Calculated properties

| compound | space group | system | functional | remark | result | measured |
|---|---|---|---|---|---|---|
| Pd₁₆S₇ | I4̄3m, no. 217 | - | r²SCAN | - | shear modulus G 35 GPa; elastic modulus 97 GPa | - |
| tellurium dioxide (TeO₂) | P2₁2₁2₁, no. 19 | - | HSE | - | calculated lowest direct bandgap 4.41 eV | TeO2 (alpha-TeO2 (paratellurite), P41212): smallest direct gap 3.79 eV (powder, diffuse reflectance spectroscopy) |
| Cu₈GeS₅Te | Pmn2₁, no. 31 | - | r²SCAN | - | formation energy -0.20 eV/atom | - |
| CoNb₂O₅Ta | Amm2, no. 38 | - | r2SCAN+U | - | volumetric mass density 7.80 g cm⁻³; signed distance to the hull of all other phases (positive above) 371 meV atom⁻¹; density of states at the Fermi level 0.21 per eV per atom | - |
| Zr5Mo | C2/m | spin-orbit: if heavy | r²SCAN | - | logarithmic moment ω_log of the Eliashberg spectral function at the r2SCAN level, after any spin-orbit correction 12.8 meV; clean-limit λL (r2SCAN, SOC-corrected where applicable) 73 nm; clean-limit coherence length 25 nm; spread of the SC gap Δ(k) over the FS (r2SCAN, incl. any SOC correction) 32 %; λ × mean-squared phonon energy from r2SCAN (SOC correction included, if any) 204 meV² | - |
| InMgZr₆ | Fm3̄m, no. 225 | - | r²SCAN | - | calculated energy band gap 0.00 eV | - |
| α-sodium aluminate | - | - | r²SCAN | without LO-TO splitting | top zone-centre optical mode 684 cm⁻¹ | - |
| Cu₂O₃Pt₂ | I4₁/amd, no. 141 | - | r2SCAN+U | - | average volume per atom 13.5 Å3/atom | - |
| Al₁₅Li₃Sc₂ | R3̄m, no. 166 | - | r²SCAN | - | K0 79 GPa | - |
| BaGa4Te7 | Pmn21 | - | r2SCAN+rVV10 | - | K0 24 GPa | - |
| ScHfN2 | I41/amd | - | phonons alone in r2SCAN, at 300 K | - | mean free path of conduction electrons at 300 K with the r2SCAN meta-GGA 9.7 nm | - |
| Be₂CaZn₉ | I4₁/amd, no. 141 | - | r²SCAN | - | volumetric mass density 6.25 g cm⁻³; signed distance to the hull of all other phases (positive above) 25 meV atom⁻¹; cohesive energy 2.07 eV/atom; density of states at the Fermi level 0.17 per eV per atom | - |
| Cu₂NiO₄Si | P2/m, no. 10 | - | r2SCAN+U | - | volumetric mass density 5.73 g cm⁻³; signed distance to the hull of all other phases (positive above) 62 meV atom⁻¹ | - |
| magnesium orthovanadate (Mg₃V₂O₈) | Cmce, no. 64 | (120) face | r²SCAN | - | γ_surf 1.13 J/m² | - |
| Na3Te2I | P63/mmc | - | r2SCAN+rVV10 with the gap of HSE06, with independent particles | - | extinction coefficient κ of the film at a wavelength of 193 nm 1.51; film refractive index at 193 nm 2.32 | - |
| Al₃B₈Nb | P6/mmm, no. 191 | - | isotropic Eliashberg theory in r2SCAN | - | r2SCAN superconducting transition temperature from isotropic Eliashberg theory 3.1 K | - |
| Mo₃V₄ | R3̄, no. 148 | - | r²SCAN | - | magnetic moment 0.00 μB per atom | - |
| CuLu₃O₆ | P1̄, no. 2 | (11̄0) face | r2SCAN+U | - | γ_surf 1.02 J/m² | - |
| AlLa₄LuO₁₂Sc₂ | P1̄, no. 2 | - | r²SCAN | - | magnetic moment 0.00 μB per atom | - |
| Ba₃BiC₄Cs₄F₃O₁₂Se | Pmm2, no. 25 | - | rev-vdW-DF2 | - | average volume per atom 20.0 Å3/atom | - |
| Sr2IrAl | R3m | - | r2SCAN+rVV10 | - | formation energy -0.45 eV/atom | - |
| ordered GeTe₀.₇₅Se₀.₂₅ | P2/c, no. 13 | - | HSE06 with spin-orbit coupling where it matters, at 300 K | - | m*_DOS,h (HSE06) 0.20 m_0; electron density-of-states effective mass (HSE06) 0.57 m_0 | - |
| ScWMoB6 | P3m1 | - | r²SCAN | - | K0 271 GPa | - |
| Sr2AlNbO6 | Fm-3m | - | r²SCAN | - | K0 185 GPa | - |